Simulation summary

CrGa (space group #63); LDA; magnetic moment per atom: 0.3 μB per atom
PbS (space group #160); vdW-DF-C09 (remark: without LO-TO splitting); maximum zone-center phonon frequency (no LO-TO splitting): 230 cm⁻¹ [measured: PbS (Fm-3m): highest zone-centre phonon = 65.04 cm⁻¹ (300 K, zone-centre TO phonon)]
Hf2ZnGa5 (space group #65); HISS+SOC; density of electronic states g(E) within roughly 0.2 eV on either side of the Fermi level: 0.307 states/eV per atom
Ge2BiSbS5 (space group #8); GGA-PBEsol (remark: without LO-TO splitting); maximum zone-center phonon frequency (no LO-TO splitting): 259 cm⁻¹
Y3PdZn2 (space group #164); PET-OMAD-S (machine-learned potential) (remark: without LO-TO splitting); maximum zone-center phonon frequency (no LO-TO splitting): 168 cm⁻¹
SrAuCuSi2 (space group #22); r²SCAN; density of electronic states g(E) within roughly 0.4 eV on either side of the Fermi level: 0.308 states/eV per atom
Sn4Se3Te (space group R-3m); r2SCAN+rVV10; mean atomic volume: 28 A^3/atom
SiP (space group #12), +3% uniaxial strain along [010]; LC-ωPBE; computed band gap: 5.6 eV [measured: unstrained SiP (Cmc21): band gap = 1.71 eV]
ordered Sn0.375Ge0.25Si0.375 (space group #156), at 0.5 GPa; r²SCAN; unit-cell parameter a: 4.135 angstrom; lattice constant c: 13.91 angstrom; density: 4.719 g/cc; average nearest-neighbor distance: 2.506 angstrom; shortest Ge–X distance (X in the first shell): 2.422 angstrom; maximum first-shell bond length around germanium: 2.663 angstrom
K2YBiTe4 (space group #10); PET-OMat-S (machine-learned potential); mean atomic volume: 37 A^3/atom
scheelite-type SrMoO4 (space group I41/a), -0.75% biaxial strain in the (001) plane; r²SCAN; static relative permittivity: 9 [measured: unstrained SrMoO4 (I41/a): static permittivity = 9.49 (ceramic, microwave frequency)]
Sc2HfVO (space group P4/mmm), on the lattice of Sc2HfNbO; GGA-PBEsol; magnetic moment per atom: 0.3 μB per atom
ZrMo3C4 (space group #139), on the lattice of ZrTa3C4; r²SCAN; density of electronic states g(E) within roughly 0.2 eV on either side of the Fermi level: 0.585 states/eV per atom
GaAl4As4P (space group I-4m2); r²SCAN; direction-averaged hole mass mh (harmonic mean): 0.286 m_0
ordered InP0.75As0.25 (space group #160); r²SCAN (remark: without LO-TO splitting); maximum zone-center phonon frequency (no LO-TO splitting): 330 cm⁻¹
NaCl-type AlAs; LDA (remark: doubtful: it includes the strain energy of another functional's geometry); E − EZB: 210.9 meV/atom
Si2CN4 (space group #41), +2.4% uniaxial strain along [100]; GFN1-xTB (tight binding) (remark: without LO-TO splitting); maximum zone-center phonon frequency (no LO-TO splitting): 2263 cm⁻¹
YN (space group #194); SCAN+rVV10; mean atomic volume: 17 A^3/atom [measured: YN (Fm-3m): volume = 14.50 Å³/atom (diffraction)]
YCo2B2 (space group #70); SevenNet-l3i5 (machine-learned potential); lowest zone-center optical phonon frequency (negative if imaginary): 113.2 cm⁻¹
AlB3P2As2 (space group #35), on the lattice of AlB3P2Sb2; GGA-PBEsol; lowest zone-center optical phonon frequency (negative if imaginary): 147.9 cm⁻¹
In3GaP3As (space group #160); SevenNet-0 (machine-learned potential); mean atomic volume: 26 A^3/atom
ordered Mg0.25Zn0.75O (space group #166); LDA; mean atomic volume: 9 A^3/atom
PbAgO2 (space group #123); MACE-MPA-0 (machine-learned potential) (remark: without LO-TO splitting); maximum zone-center phonon frequency (no LO-TO splitting): 480 cm⁻¹
CaMgO2 (space group #129); GGA-PBEsol; formation energy per atom: -2.7 eV per atom
IrOI2 (space group Immm); optB88-vdW; mean atomic volume: 26 A^3/atom
GaSCl (space group #11), on the lattice of AlSCl; PET-OMat-S+D3(BJ) (machine-learned potential); lowest zone-center optical phonon frequency (negative if imaginary): 60.60 cm⁻¹
BeO (space group I4/m); r²SCAN; density: 2.600 g/cc; average nearest-neighbor distance: 1.579 angstrom; unit-cell parameter a: 6.794 angstrom; lattice constant c: 2.769 angstrom; closest interatomic contact involving beryllium: 1.579 angstrom [measured: BeO (alpha, hexagonal, P63mc): density = 3 g/cm³]
SrYNO (space group P4/mmm); GGA-PBEsol; bulk modulus B: 128 GPa
Cr2Co (space group #227); WC (remark: doubtful: the average over energy may be far from the value at the Fermi level itself, and can even change the other way); density of electronic states g(E) within roughly 0.2 eV on either side of the Fermi level: 1.091 states/eV per atom
ordered LaP0.5Sb0.5 (space group #123), on the lattice of La2AsSb; GGA-PBEsol (remark: without LO-TO splitting); maximum zone-center phonon frequency (no LO-TO splitting): 160 cm⁻¹
CsRbK2Au2Sb2 (space group #6), -1.5% biaxial strain in the (001) plane, other dimensions held; r²SCAN; average nearest-neighbor distance: 3.110 angstrom; shortest Au–X distance (X in the first shell): 2.654 angstrom; maximum first-shell bond length around gold: 2.655 angstrom
MnCoNiZn (space group #216); r²SCAN; density: 8.436 g/cc; average nearest-neighbor distance: 2.478 angstrom; unit-cell parameter a: 5.722 angstrom; mean distance between the zinc site and the 8 closest atoms: 2.478 angstrom